Calculated properties

SCAN predicts that half-Heusler HfPtGe in F-43m, No. 216 (P = 15 GPa) has a volume of 17.4 A^3/atom. rVV10 predicts that BaSb2O4 in R-3m has a lowest optical-branch frequency at the BZ center (negative for an imaginary mode) of 52.00 cm^-1. HSE06 predicts that c-BN ((110) in-plane biaxial strain of +2.4%, no out-of-plane cell relaxation) has a theoretical bandgap of 5.71 eV. When unstrained BN (cubic, F-43m) is measured, the band gap is 6.1 eV. mBEEF gives CaHg3F8 in Pm-3m, No. 221 a theoretical bandgap of 2.31 eV. Stillinger-Weber (force field) gives Hg4ZnS5 in R3m a G_VRH of 26.19 GPa, an isotropic Young's modulus in the Voigt–Reuss–Hill (VRH) scheme of 70.55 GPa, a C11 of 115.3 GPa, a C12 of 58.33 GPa, a C13 of 55.83 GPa and a C33 of 119.7 GPa. N12 predicts that Al4AsSbBi2 in P2/m, No. 10 (P = 1.5 GPa) has a N(E) within ~0.2 eV of EF of 0.400 states/eV per atom. r²SCAN predicts that CsY2TlSe4 in P-6m2, No. 187 (+0.5% axial strain in the [0001] direction) has a lowest optical-branch frequency at the BZ center (negative for an imaginary mode) of 34.89 cm^-1, an average ε∞ of 5.921, a directionally averaged long-wavelength refractive index of 2.433 and a ne − no of -0.072. GGA-PBEsol predicts that Fr2KBr3 in P-3m1 has a static εr of 6.0. r²SCAN predicts that FePt2Rh in I-4m2, No. 119 (P = 4 GPa) has a volume of 14.1 A^3/atom. r2SCAN+D3(BJ) predicts that AlGaPSb in Pmc2_1, No. 26 has a volume of 24.2 A^3/atom. GGA-PBEsol predicts that La2AsS in P4/mmm has a C13 of 22.25 GPa, a C33 of 198.0 GPa, a C44 of 28.13 GPa, a Voigt-Reuss-Hill Poisson ratio ν_VRH of 0.264, a longitudinal wave speed cL in a polycrystal of 4.824 km s⁻¹ and a shear sound speed (polycrystalline) of 2.733 km s⁻¹. LDA gives Sr2RhZn in R3m, No. 160 a N(E) within ~0.2 eV of EF of 0.655 states/eV per atom. GGA-PBEsol gives HfNbZnIn in P4mm a ΘD (elastic) of 304.0 K. GGA-PBEsol gives ordered CdTe0.75Se0.25 in P-43m, No. 215 a volume of 32.7 A^3/atom. HSE06 gives Ca4Mg4SnGe3 in I4mm, No. 107 a shear sound speed (polycrystalline) of 3.299 km s⁻¹ and a ΘD (elastic) of 371.5 K. optB88-vdW predicts that Tl3Cd2Cl7 in I4/mmm has a G_VRH of 8.39 GPa, an isotropic Young's modulus in the Voigt–Reuss–Hill (VRH) scheme of 22.91 GPa, a C11 of 52.48 GPa, a C12 of 13.34 GPa and a C13 of 18.38 GPa. r²SCAN gives WC-type NbN in P-6m2, No. 187 (-3% axial strain in the [11-20] direction) a N(E) within ~0.2 eV of EF of 0.077 states/eV per atom, an E_strained − E_unstrained of 17.20 meV/atom and a uniaxial stress (tension positive) of -17.57 GPa. HSE06 gives hcp Au a volume of 17.7 A^3/atom. Experimentally, it has a volume of 17.77 Å³/atom (diffraction). r²SCAN predicts that Ga3Al2N3P2 in R3m, No. 160 has a volume of 14.4 A^3/atom. GGA-PBEsol predicts that half-Heusler TiIrAs (remark: doubtful) has a static εr of 26.0. LDA predicts that AgAu2Al in P6_3/mmc, No. 194 has a formation energy of -0.22 eV/atom. rVV10 predicts that ZrMoSe3Te in P3m1, No. 156 ((0001) in-plane biaxial strain of +1%, no out-of-plane cell relaxation) (remark: without LO-TO splitting) has an ω_max(Γ) of 300 cm^-1. GGA-PBEsol predicts that Ag2POF5 in Imm2, No. 44 has a volume of 16.1 A^3/atom. HSE06+D3(BJ) predicts that In3GaTeSe2S in Cm, No. 8 has a G_VRH of 17.64 GPa, an isotropic Young's modulus in the Voigt–Reuss–Hill (VRH) scheme of 44.43 GPa, a highest phonon frequency at q = 0 for the cell used in the calculation of 291.0 cm^-1, an E_mix (ref. In4TeSe2S and Ga4TeSe2S, both Cm) of 30.29 meV/atom and a Voigt-Reuss-Hill Poisson ratio ν_VRH of 0.259.